First-principles data

rutile iron(II) fluoride by rev-vdW-DF2 => elastic stiffness c33 166 GPa, elastic stiffness c44 33.3 GPa, elastic stiffness c66 74.2 GPa; vs expt.: C33 173.2 GPa (298 K)
NaAsSe2 (Pbca, No. 61) by r²SCAN => a-axis lattice constant 5.860 angstrom, lattice parameter b 24.466 angstrom, lattice parameter c 11.983 angstrom; vs expt.: a = 5.83, b = 24.27, c = 11.82 Å (diffraction, on the paper's own axes)
Tl4PbTe3 (I4/mcm) by MS2 => E_form -0.29 eV/atom
Rh3Ce (Pm-3m, No. 221) by vdW-DF3-opt2 => E_form -0.62 eV/atom
Sr2V3O18Se5 (Pnma, No. 62) by HSE06+D3 => spin moment at the V site 0.70 Bohr magnetons
Fe2Ca3Si3O12 (Ia-3d, No. 230) by PBEsol, Reuss's bound at 300 K, on the crystal relaxed again in that => bulk modulus K 140 GPa; vs expt.: bulk modulus 159 GPa (garnet, 300 K, natural sample, K' fixed at 4, high-pressure compression)
SnMgSrSe4 (Fdd2, No. 43), using the r2SCAN-rVV10 relaxed structure by PBEsol-1/2 => calculated VBM–CBM gap 2.75 eV; vs expt.: SnMgSrSe4 (orthorhombic): band gap 1.8 eV
antifluorite magnesium germanide (Fm-3m, No. 225) by B3LYP => a-axis lattice constant 6.408 angstrom; vs expt.: a = 6.38 Å (antifluorite, 298 K)
NaInTe2O6 (Pbca, No. 61) by r2SCANh => E_form -1.45 eV/atom
InGdBa2Se5 (Cmc2_1, No. 36) by r²SCAN => a-axis lattice constant 4.306 angstrom, lattice parameter b 19.066 angstrom, lattice parameter c 13.428 angstrom; vs expt.: a = 4.269, b = 18.79, c = 13.269 Å (153 K, diffraction, on the paper's own axes)
ThOSe (P4/nmm) by vdW-DF2 => a-axis lattice constant 4.131 angstrom, lattice parameter c 7.328 angstrom; vs expt.: a = 4.038, c = 7.03 Å (PbFCl type)
CrB-type nickel monoboride by HSE06 => a-axis lattice constant 2.871 angstrom, lattice parameter b 7.355 angstrom, lattice parameter c 2.967 angstrom; vs expt.: a = 2.925, b = 7.396, c = 2.966 Å (diffraction, on the paper's own axes)
cubic SrTiO3 (Pm-3m) by r2SCAN+D3 => highest Γ-point phonon frequency including LO-TO splitting 785 cm^-1
V2FeO4 (Fd-3m, No. 227) by r2SCAN+rVV10 => elastic stiffness c33 288 GPa, elastic stiffness c44 69.6 GPa, elastic stiffness c66 69.6 GPa
calcite-type iron carbonate by revPBE+D3 (remark: D3 may have made this false) => elastic stiffness c33 131 GPa, elastic stiffness c44 39.1 GPa, elastic stiffness c66 59.2 GPa; vs expt.: C33 125 GPa (by Brillouin spectroscopy), C44 41 GPa (by Brillouin spectroscopy), C66 59 GPa (give or take 3, by Brillouin spectroscopy)
rhombohedral CsGeCl3 (R3m), on the r2SCAN+rVV10 structure by GLLB-SC => calculated VBM–CBM gap 2.82 eV
C14 Mn2Sc by BLYP => E_form -0.19 eV/atom
rock-salt lead(II) sulfide by LAK (remark: negative for an imaginary frequency, so the structure is unstable in this method; without LO-TO splitting) => highest-frequency Γ mode without LO–TO splitting -60 cm^-1; vs expt.: highest zone-centre phonon 65.04 cm⁻¹ (300 K, zone-centre TO phonon)
FeB-type hafnium monosilicide (Pnma, No. 62) by PBEsol => a-axis lattice constant 6.831 angstrom, lattice parameter b 3.760 angstrom, lattice parameter c 5.206 angstrom; vs expt.: a = 6.889, b = 3.772, c = 5.223 Å (diffraction, on the paper's own axes)
helvine (Mn4Be3Si3O12S) by MS2 => spin moment at the Mn site 4.00 Bohr magnetons
CuSe3Br (Pmna, No. 53) by optB86b-vdW => E_form -0.13 eV/atom
LiCu3TiS4 (P-43m), on the r2SCAN structure by DD-RSH-CAM with spin-orbit coupling => calculated min. direct gap 3.74 eV
thallium bismuth telluride (R-3m, No. 166) by r²SCAN => lattice parameter c 23.836 angstrom; vs expt.: a = 4.526, c = 23.116 Å (CsCl2I type)
rubidium tetrachloroaurate (C2/c, No. 15) by PBE => V/N 32.8 Å³ per atom; vs expt.: volume 29.33 Å³/atom (diffraction)